## AlGa2In2N5 (Cm, No. 8), neutral interstitial Ga (Ga_i), 30-atom cell, chemical potentials of the pure elements
HSE06 results
remark: doubtful: it includes the strain energy of another functional's geometry
formation energy: 7.0 eV

## Al2GaIn2Sb5 (I-4m2, No. 119)
PBEsol results
formation energy from the elements: -0.1 eV per atom

## BaO3Zr (I4/mcm, No. 140), Sr substitutional on Zr (Sr_Zr), 1 of 8 replaced
HISS results
remark: doubtful: the cell isn't fully relaxed
computed largest eigenvalue gap in the neighborhood of the Fermi level: 4.439 eV
computed HOMO-LUMO energy gap ΔE_HL: 0.086 eV
net magnetic moment of the simulation cell (spin only): 2 Bohr magnetons
largest on-site spin moment: 0.383 Bohr magnetons
expt.: undoped BaO3Zr (cubic perovskite, Pm-3m): band gap 5.3 eV

## AlCo2Ti2 (P4/mbm, No. 127)
MACE-MPA-0 (machine-learned potential) results
incompressibility: 149 GPa

## RbKOsO2F4 (Cm)
HSE06 results
remark: doubtful: two programs disagree under PBEsol
volume per atom: 16 Å³ per atom

## KCsSb₃ (Fmmm), Rb-on-K substitution, substituted fraction x = 1/6
HSE06 results
remark: doubtful: it includes the strain energy of another functional's geometry
ΔE_sub: 0.0 eV

## LiAgGa2Se4 (I-4), neutral Se-on-Ag antisite, 32-atom cell, from the pure elements
PBEsol results
formation energy: 1.8 eV

## Rb3NiO2, (100) film, about 9 Å thick
HISS results
largest on-site spin moment: 0.934 Bohr magnetons

## Zr3CN (R3m), neutral Zr vacancy (next to 3 C and 3 N), 35-atom cell
PBEsol results
remark: doubtful: the average over energy may be far from the value at the Fermi level itself, and can even change the other way
electronic density of states near the Fermi level (within about 0.4 eV): 0.558 states/eV per atom

## CoGe2Hf3 (Pnma, No. 62), (001) slab, film thickness 15.4 Å
r2SCAN+rVV10 results
remark: doubtful: it includes the strain energy of another functional's geometry
surface formation energy: 2.2 J/m2

## CoPSe (P213, No. 198), neutral Co antisite on the Se site (Co_Se), 48-atom cell, chemical potentials of the pure elements
AM05 results
remark: doubtful: it includes the strain energy of another functional's geometry
formation energy: 3.4 eV

## AgP2BiSe6 (R-3)
PET-OMAD-S+D3(BJ) (machine-learned potential) results
volume per atom: 23 Å³ per atom
expt.: volume 25.30 Å³/atom (293 K, diffraction)